Calculated properties

crystal, symmetry, method, remark, result, observed
CsK₂O₄Os, I4̄m2, MACE-MPA-0 (machine-learned potential), -, GH 9.08 GPa; polycrystalline Young's modulus (Hill) 24.79 GPa; elastic modulus C11 52.14 GPa; elastic modulus C12 48.29 GPa; elastic modulus C13 20.49 GPa; elastic modulus C33 28.38 GPa, -
Ga2CrAlO6, R3, SevenNet-l3i5 (machine-learned potential), -, GH 95.88 GPa; polycrystalline Young's modulus (Hill) 248.6 GPa; elastic modulus C11 355.5 GPa; elastic modulus C12 157.0 GPa; elastic modulus C13 122.4 GPa; elastic modulus C33 322.4 GPa, -
Hf4GeSi, P4/mcc, PET-OMat-S (machine-learned potential), -, GH 88.95 GPa; polycrystalline Young's modulus (Hill) 218.4 GPa; elastic modulus C11 236.0 GPa; elastic modulus C12 85.10 GPa; elastic modulus C13 79.12 GPa; elastic modulus C33 242.8 GPa, -
Bi₂MgNi₂Zr, I4̄2d, PBEsol, -, GH 55.48 GPa; polycrystalline Young's modulus (Hill) 140.2 GPa; elastic modulus C11 183.8 GPa; elastic modulus C12 59.30 GPa; elastic modulus C13 55.88 GPa, -
AuCu₄, I4/mmm, PET-OMat-S (machine-learned potential), -, GH 28.67 GPa; polycrystalline Young's modulus (Hill) 80.50 GPa; elastic modulus C11 174.2 GPa; elastic modulus C12 116.5 GPa; elastic modulus C13 137.2 GPa; elastic modulus C33 138.5 GPa, -
Al₃Fe₄Mn, P4/mmm, PBEsol, -, GH 121.1 GPa; polycrystalline Young's modulus (Hill) 302.8 GPa; elastic modulus C11 308.4 GPa; elastic modulus C12 154.3 GPa; elastic modulus C13 146.5 GPa; elastic modulus C33 307.8 GPa, -
Nb₂O₅, C2/m, AM05, doubtful: a label or description may not fit the structure that was computed, GH 26.33 GPa; polycrystalline Young's modulus (Hill) 70.13 GPa, "Nb2O5 (P2/m): shear modulus = 58.5 GPa (polycrystal, 295 K, sonic resonance); Nb2O5 (phase not stated): Young's modulus = 180 GPa (298 K)"
K₂S₄SrZn₂, C2/m, PET-OMat-S (machine-learned potential), -, "GH 13.19 GPa; polycrystalline Young's modulus (Hill) 33.32 GPa; Poisson's ratio from the Hill-averaged bulk and shear moduli 0.263; longitudinal sound velocity vl (polycrystalline) 3.713 km/s; speed of sound (shear waves, polycrystal) 2.106 km/s; Debye temperature derived from elastic moduli 234.3 K", -
YPd2Au8, C2/m, PET-OMAD-S (machine-learned potential), -, "GH 35.80 GPa; polycrystalline Young's modulus (Hill) 99.70 GPa; Poisson's ratio from the Hill-averaged bulk and shear moduli 0.393; longitudinal sound velocity vl (polycrystalline) 3.498 km/s; speed of sound (shear waves, polycrystal) 1.471 km/s; Debye temperature derived from elastic moduli 192.1 K", -
Cd₄S₅SeZn₂, P1, Stillinger-Weber (force field), -, GH 35.97 GPa; polycrystalline Young's modulus (Hill) 91.15 GPa; highest Gamma-point phonon wavenumber of the calculated cell 432.0 cm⁻¹; enthalpy of mixing ΔH_mix from the C222 end members Zn₆S₅Se and Cd₆S₅Se 13.14 meV atom⁻¹; Poisson's ratio from the Hill-averaged bulk and shear moduli 0.267; longitudinal sound velocity vl (polycrystalline) 4.850 km/s, -
BrClH₂Yb₂, P4mm, r²SCAN, -, "GH 21.64 GPa; polycrystalline Young's modulus (Hill) 52.24 GPa; enthalpy of mixing ΔH_mix from the P4/nmm end members YbHCl and YbHBr 5.370 meV atom⁻¹; Poisson's ratio from the Hill-averaged bulk and shear moduli 0.207; longitudinal sound velocity vl (polycrystalline) 2.857 km/s; speed of sound (shear waves, polycrystal) 1.736 km/s", -
AsMoP, P1, PET-OMat-S (machine-learned potential), -, GH 97.85 GPa; polycrystalline Young's modulus (Hill) 241.9 GPa; highest Gamma-point phonon wavenumber of the calculated cell 408.2 cm⁻¹; enthalpy of mixing ΔH_mix from the Cmc21 end members MoP₂ and MoAs₂ 17.81 meV atom⁻¹; Poisson's ratio from the Hill-averaged bulk and shear moduli 0.236; longitudinal sound velocity vl (polycrystalline) 6.366 km/s, -
Co₆GaInSc₄, P3̄m1, PBEsol, -, GH 45.27 GPa; polycrystalline Young's modulus (Hill) 122.5 GPa; highest Gamma-point phonon wavenumber of the calculated cell 306.5 cm⁻¹; enthalpy of mixing ΔH_mix from the P63/mmc end members Sc₂Co₃Ga and Sc₂Co₃In 7.650 meV atom⁻¹; Poisson's ratio from the Hill-averaged bulk and shear moduli 0.353; longitudinal sound velocity vl (polycrystalline) 5.347 km/s, -
AuNiPdTa, F222, SevenNet-0 (machine-learned potential), doubtful: it relaxed to a cell whose proportions differ from the given one's by over 8%, "GH 40.41 GPa; polycrystalline Young's modulus (Hill) 113.8 GPa; enthalpy of mixing ΔH_mix from the I4/mmm end members TaPd₂Au and TaNi₂Au 35.33 meV atom⁻¹; Poisson's ratio from the Hill-averaged bulk and shear moduli 0.408; longitudinal sound velocity vl (polycrystalline) 4.189 km/s; speed of sound (shear waves, polycrystal) 1.651 km/s", -
GaIn₅P₃Sb₃, Pmm2, r²SCAN, -, "GH 29.63 GPa; polycrystalline Young's modulus (Hill) 75.43 GPa; Poisson's ratio from the Hill-averaged bulk and shear moduli 0.273; empirical Vickers hardness estimate 4.474 GPa; longitudinal sound velocity vl (polycrystalline) 4.261 km/s; speed of sound (shear waves, polycrystal) 2.381 km/s", -
CuLa₂Mg₄Pt, Amm2, PET-OMAD-S (machine-learned potential), -, "GH 22.65 GPa; polycrystalline Young's modulus (Hill) 59.58 GPa; Poisson's ratio from the Hill-averaged bulk and shear moduli 0.315; longitudinal sound velocity vl (polycrystalline) 3.820 km/s; speed of sound (shear waves, polycrystal) 1.983 km/s; Debye temperature derived from elastic moduli 232.9 K", -
GeO₈SiZr₂, I4̄m2, SevenNet-0 (machine-learned potential), -, GH 81.24 GPa; polycrystalline Young's modulus (Hill) 213.7 GPa; elastic modulus C11 341.4 GPa; elastic modulus C12 73.41 GPa; elastic modulus C13 129.5 GPa; elastic modulus C33 409.4 GPa, -
C₂Nb₃, P4/mbm, PET-MAD-S 1.6 (machine-learned potential), -, GH 88.56 GPa; polycrystalline Young's modulus (Hill) 235.3 GPa; elastic modulus C11 343.7 GPa; elastic modulus C12 239.3 GPa; elastic modulus C13 142.3 GPa; elastic modulus C33 338.1 GPa, -
AgCu₂Mg, I4/mmm, EAM (force field), -, GH 28.14 GPa; polycrystalline Young's modulus (Hill) 77.53 GPa; elastic modulus C11 129.2 GPa; elastic modulus C12 91.65 GPa; elastic modulus C13 98.86 GPa; elastic modulus C33 115.5 GPa, -
LaPtPdIn, P-6m2, PET-MAD-S 1.6 (machine-learned potential), -, GH 31.69 GPa; polycrystalline Young's modulus (Hill) 84.63 GPa; elastic modulus C11 143.1 GPa; elastic modulus C12 77.23 GPa; elastic modulus C13 58.32 GPa; elastic modulus C33 109.9 GPa, -
ordered Zr₀.₆Ti₀.₄S₂, C2/m, MACE-MPA-0+D3(BJ) (machine-learned potential), -, GH 24.25 GPa; polycrystalline Young's modulus (Hill) 61.75 GPa; Poisson's ratio from the Hill-averaged bulk and shear moduli 0.273, -
AgZnAlSe3, P1, PET-OMAD-S (machine-learned potential), -, "GH 21.15 GPa; polycrystalline Young's modulus (Hill) 56.74 GPa; Poisson's ratio from the Hill-averaged bulk and shear moduli 0.342; longitudinal sound velocity vl (polycrystalline) 4.136 km/s; speed of sound (shear waves, polycrystal) 2.029 km/s; Debye temperature derived from elastic moduli 236.7 K", -
ordered ReSe₀.₅Te₁.₅, P1̄, SevenNet-0+D3(BJ) (machine-learned potential), -, GH 10.39 GPa; polycrystalline Young's modulus (Hill) 28.90 GPa; Poisson's ratio from the Hill-averaged bulk and shear moduli 0.391, -
AlGa3NPAs2, Cm, r²SCAN, -, GH 58.22 GPa; polycrystalline Young's modulus (Hill) 145.3 GPa; enthalpy of mixing ΔH_mix from the I4̄2m end members Ga₄NPAs₂ and Al₄NPAs₂ -1.101 meV atom⁻¹; Poisson's ratio from the Hill-averaged bulk and shear moduli 0.248; empirical Vickers hardness estimate 8.791 GPa; longitudinal sound velocity vl (polycrystalline) 6.025 km/s, -